Simulation summary

HSE06 predicts that ordered Pb2CdSe2.5Te0.5 (P-3m1) (-0.75% (0001) biaxial strain) has a calculated smallest direct gap of 0.907 eV, an energy relative to the unstrained cell of 0.832 meV/atom and a mean in-plane stress, positive in tension of -0.637 GPa.

r2SCAN+D3(BJ)-ATM gives lutetium niobate (C2/c) (at the lattice parameters of BiNbO4) a calculated smallest direct gap of 4.040 eV.

r2SCAN gives LaYTl2Te3S (Pm) a calculated smallest direct gap of 1.647 eV.

HSE06 predicts that Cs2AuAs (Cmcm) (at p = 6 GPa) has a calculated smallest direct gap of 1.292 eV.

evGW0@PBEsol gives silver hexafluorotantalate (P42/mcm) a calculated smallest direct gap of 7.381 eV.

DD-RSH-CAM predicts that ZrSnPtS6 (P3m1) (shear strain of +2.25% between the [11-20] and [1-100] directions) has a calculated smallest direct gap of 2.040 eV.

HSE06 predicts that lithium stannate (Cmmm) (under uniaxial strain of +2.4% in the [100] direction) has a calculated smallest direct gap of 4.324 eV, an energy relative to the unstrained cell of 4.332 meV/atom and a uniaxial stress, positive in tension of 5.435 GPa.

HSE06 gives TlCdInCl6 (P312) a calculated smallest direct gap of 4.561 eV.

LDA+SOC predicts that K2SrSnS4 (I-42m) has a calculated smallest direct gap of 2.262 eV.

HSE06+D3 predicts that HgB2C8N8 (P-3m1) (+3% (0001) biaxial strain) has a calculated smallest direct gap of 6.597 eV, an energy relative to the unstrained cell of 3.423 meV/atom and a mean in-plane stress, positive in tension of 1.288 GPa.

DD-RSH-CAM gives Lu2HfO5 (C2/c) (on the lattice of Lu2TiO5) a calculated smallest direct gap of 7.953 eV.

SCAN0 predicts that rocksalt cadmium sulphide (-1% (001) biaxial strain) has a calculated smallest direct gap of 3.784 eV. As measured, unstrained CdS (P63mc) has a band gap of 2.4 eV (bulk).

LDA predicts that ordered Mg0.5Cd0.5Se (I-42d) has a calculated smallest direct gap of 1.464 eV.

GW (G₀W₀@r2SCAN) gives MgS2 (Pa-3) (+2% (001) biaxial strain) a calculated smallest direct gap of 4.470 eV.

HSE06 gives In3Ga4P7 (R3m) a calculated smallest direct gap of 1.639 eV.

HSE06 predicts that AuIrSe2 (R-3m) has a calculated smallest direct gap of 2.215 eV.

LDA gives orthorhombic silicon diselenide (Ibam) (at p = 1 GPa) a calculated smallest direct gap of 1.585 eV.

SCAN+rVV10 predicts that Hf2TiRu3Fe3Sn3 (Imm2) has a calculated smallest direct gap of 0.411 eV.

r2SCAN gives Mg2CdO3 (P-3m1) (+1.6% (10-10) biaxial strain) a calculated smallest direct gap of 2.614 eV.

HSE06 predicts that Cs2TiBr5I (I4mm) (-0.5% (110) biaxial strain) has a calculated smallest direct gap of 2.374 eV.

WC gives scandium(III) sulfide (R-3c) (+0.8% (11-20) biaxial strain) a calculated smallest direct gap of 1.659 eV. As measured, unstrained Sc2S3 (Fddd) has a band gap of 2.53 eV (powder, diffuse reflection spectroscopy).

r2SCAN gives HgAs2S4 (C2/m) a calculated smallest direct gap of 1.600 eV.

DD-r2SCANH gives CsInSe2 (I-4m2) a calculated smallest direct gap of 2.515 eV.

HSE06 gives monoclinic copper germanium sulfide (Cc) (+1.5% (001) biaxial strain, out-of-plane dimension fixed) a calculated smallest direct gap of 1.266 eV, an energy relative to the unstrained cell of 4.571 meV/atom and a mean in-plane stress, positive in tension of 2.516 GPa. As measured, unstrained Cu2GeS3 (Cc) has a band gap of 1.59 eV (exciton photoluminescence).